Compound, Symmetry, Case, experiment, Theory, Remark, Result
La3RuTe, C2/m, -, -, r2SCAN meta-GGA, -, lattice parameter a 12.45 Å; b lattice parameter 4.439 Å; cell length c 11.48 Å; mass per unit volume 7.033 g/cm³; average nearest-neighbor distance 2.943 Å; β angle of the conventional unit cell 106.1 deg
Ta3W3Mo2, P-1, -, -, r2SCAN meta-GGA, -, lattice parameter a 3.204 Å; b lattice parameter 4.551 Å; cell length c 9.466 Å
PtCu5, Cm, -, -, r2SCAN meta-GGA, -, lattice parameter a 9.466 Å; b lattice parameter 2.694 Å; cell length c 6.011 Å
Ba5Co5O14, P-3m1, "C substituting for O (site 1 of 3), 1 in 14", -, r2SCAN meta-GGA, -, lattice parameter a 5.674 Å; cell length c 11.93 Å; avg. dopant–NN distance 1.567 Å; relative change in volume per atom 1.631 %
Ge2STe, Cc, -, -, DFT (PBEsol), -, lattice parameter a 8.436 Å; b lattice parameter 7.967 Å; cell length c 6.901 Å
DyFe4Cu3O12, Im-3, -, "a = 7.314 Å (300 K, diffraction)", DFT (PBEsol), -, lattice parameter a 7.087 Å
Cd3ZnS4, P3m1, "substitutional gallium on the zinc site (GaZn) (site 1 of 2), 1 out of 6", -, r2SCAN meta-GGA, -, lattice parameter a 4.085 Å; cell length c 26.70 Å; ⟨d⟩ from the doped site to its 4 NNs 2.474 Å; relative change in volume per atom 0.884 %
HfZr2TaSe8, C2/m, "substitutional phosphorus on the selenium site (PSe) (site 4 of 4), 1 out of 16", -, r2SCAN+D3(BJ), -, lattice parameter a 25.29 Å; b lattice parameter 3.683 Å; cell length c 6.399 Å; ⟨d⟩ from the doped site to its 3 NNs 2.543 Å; relative change in volume per atom -1.587 %
ZrNiCuAl, P-6m2, "substitutional titanium on the zirconium site (TiZr) (8-fold site), 1 out of 8", -, r2SCAN meta-GGA, -, lattice parameter a 4.133 Å; cell length c 7.950 Å; ⟨d⟩ from the doped site to its 8 NNs 2.644 Å; relative change in volume per atom -1.127 %
Ba5Ag3, Fmmm, -, -, DFT (PBEsol), -, lattice parameter a 12.23 Å; b lattice parameter 12.24 Å; cell length c 16.39 Å
MoIr7, Fm-3m, -, -, r2SCAN meta-GGA, -, lattice parameter a 7.706 Å
Sr2MgTeO6, C2/m, "Lu substituting for Sr, 1 in 6", -, r2SCAN meta-GGA, -, lattice parameter a 9.721 Å; b lattice parameter 5.615 Å; cell length c 5.633 Å; ⟨d⟩ from the doped site to its 12 NNs 2.757 Å; relative change in volume per atom 0.800 %
Sc9ZrIn2, P4/mmm, -, -, r2SCAN meta-GGA, -, lattice parameter a 4.520 Å; cell length c 13.84 Å
RbMgH2F, P4/mmm, -, -, r2SCAN meta-GGA, -, lattice parameter a 4.077 Å; cell length c 4.099 Å
Ti6MoFe, I4/mmm, "substitutional tungsten on the molybdenum site (WMo), 1 out of 4", -, r2SCAN meta-GGA, -, lattice parameter a 4.363 Å; cell length c 13.28 Å; ⟨d⟩ from the doped site to its 8 NNs 2.632 Å; relative change in volume per atom 0.142 %
MgSiO3 post-perovskite, -, "substitutional calcium on the magnesium site (CaMg), 1 out of 12", -, HSE06 hybrid DFT, -, lattice parameter a 2.692 Å; b lattice parameter 9.154 Å; cell length c 6.664 Å; ⟨d⟩ from the doped site to its 8 NNs 2.267 Å; relative change in volume per atom 1.517 %
FeNbF6, Fm-3m, "V substituting for Nb, 1 in 4", -, r2SCAN meta-GGA, -, lattice parameter a 7.977 Å; ⟨d⟩ from the doped site to its 6 NNs 2.037 Å; relative change in volume per atom -0.638 %
Cs2MnBr6, Fm-3m, "In substituting for Mn, 1 in 4", -, r2SCAN meta-GGA, -, lattice parameter a 10.77 Å; ⟨d⟩ from the doped site to its 6 NNs 2.699 Å; relative change in volume per atom 0.628 %
Cs2PdS2, Cmc21, "Pt substituting for Pd, 25% Pt", -, HSE06 hybrid DFT, -, lattice parameter a 3.707 Å; b lattice parameter 12.71 Å; cell length c 12.86 Å; ⟨d⟩ from the doped site to its 4 NNs 2.386 Å; relative change in volume per atom -0.071 %
WRhAl2, Cmmm, -, -, r2SCAN meta-GGA, -, lattice parameter a 3.990 Å; b lattice parameter 3.981 Å; cell length c 7.202 Å; mass per unit volume 9.892 g/cm³; average nearest-neighbor distance 2.619 Å; average bond length from W to its 12 closest atoms 2.823 Å
Sr2Pt3AuGa4, C222, "substitutional silicon on the gallium site (SiGa) (site 2 of 3), 1 out of 12", -, r2SCAN meta-GGA, -, lattice parameter a 6.324 Å; b lattice parameter 6.335 Å; cell length c 10.03 Å; ⟨d⟩ from the doped site to its 4 NNs 2.457 Å; relative change in volume per atom -0.594 %
KSrSb, P63/mmc, "substitutional cesium on the potassium site (CsK), 1 out of 16", -, r2SCAN meta-GGA, -, lattice parameter a 5.847 Å; cell length c 7.209 Å; ⟨d⟩ from the doped site to its 14 NNs 3.830 Å; relative change in volume per atom 0.783 %
Ag7Cu, Cmmm, -, -, r2SCAN meta-GGA, -, lattice parameter a 7.843 Å; b lattice parameter 11.68 Å; cell length c 2.899 Å
Ti4Si2CN, P-3m1, "Ge substituting for Si, 1 in 8", -, r2SCAN meta-GGA, -, lattice parameter a 3.017 Å; cell length c 12.80 Å; ⟨d⟩ from the doped site to its 12 NNs 2.854 Å; relative change in volume per atom 0.484 %
Ba2Au2Al6Si3, I4mm, "substitutional mercury on the aluminum site (HgAl) (next to 1 Al and 4 Au), 1 out of 12", -, r2SCAN meta-GGA, -, lattice parameter a 4.463 Å; cell length c 27.44 Å; ⟨d⟩ from the doped site to its 5 NNs 2.832 Å; relative change in volume per atom 1.197 %
YbPdCu4, F-43m, "substitutional calcium on the ytterbium site (CaYb), 1 out of 4", -, r2SCAN meta-GGA, doubtful, lattice parameter a 6.997 Å; ⟨d⟩ from the doped site to its 16 NNs 2.949 Å; relative change in volume per atom 0.336 %
NaAuTe, P63/mmc, "substitutional zinc on the gold site (ZnAu), 1 out of 8", -, r2SCAN meta-GGA, -, lattice parameter a 4.664 Å; cell length c 8.311 Å; ⟨d⟩ from the doped site to its 3 NNs 2.704 Å; relative change in volume per atom -1.750 %
Cd5S4Se, I-4, -, -, HSE06 hybrid DFT, -, lattice parameter a 9.393 Å; cell length c 5.940 Å; mass per unit volume 4.875 g/cm³; average nearest-neighbor distance 2.561 Å; average bond length from Cd to its 4 closest atoms 2.573 Å
Pt2Si, P31m, "Cr substituting for Si (site 1 of 2), 1 in 9", -, DFT (PBEsol), -, lattice parameter a 6.591 Å; cell length c 3.460 Å; ⟨d⟩ from the doped site to its 9 NNs 2.566 Å; relative change in volume per atom 0.647 %
Ca3NSb, P63/mmc, "substitutional tellurium on the antimony site (TeSb), 1 out of 6", -, r2SCAN meta-GGA, -, lattice parameter a 6.847 Å; cell length c 6.015 Å; ⟨d⟩ from the doped site to its 12 NNs 3.595 Å; relative change in volume per atom 0.671 %
ScTi2InC, P2/m, "Mg substituting for Sc, 1 in 6", -, r2SCAN meta-GGA, -, lattice parameter a 4.260 Å; b lattice parameter 4.261 Å; cell length c 4.452 Å; ⟨d⟩ from the doped site to its 2 NNs 2.203 Å; relative change in volume per atom -0.527 %
YSI, -, "substitutional chlorine on the sulfur site (ClS) in a sheet, 1 out of 12", -, r2SCAN meta-GGA, -, lattice parameter a 4.190 Å; b lattice parameter 5.373 Å; distance between the outermost atomic planes 6.667 Å; ⟨d⟩ from the doped site to its 4 NNs 2.866 Å; ΔA_atom/A_atom 0.453 %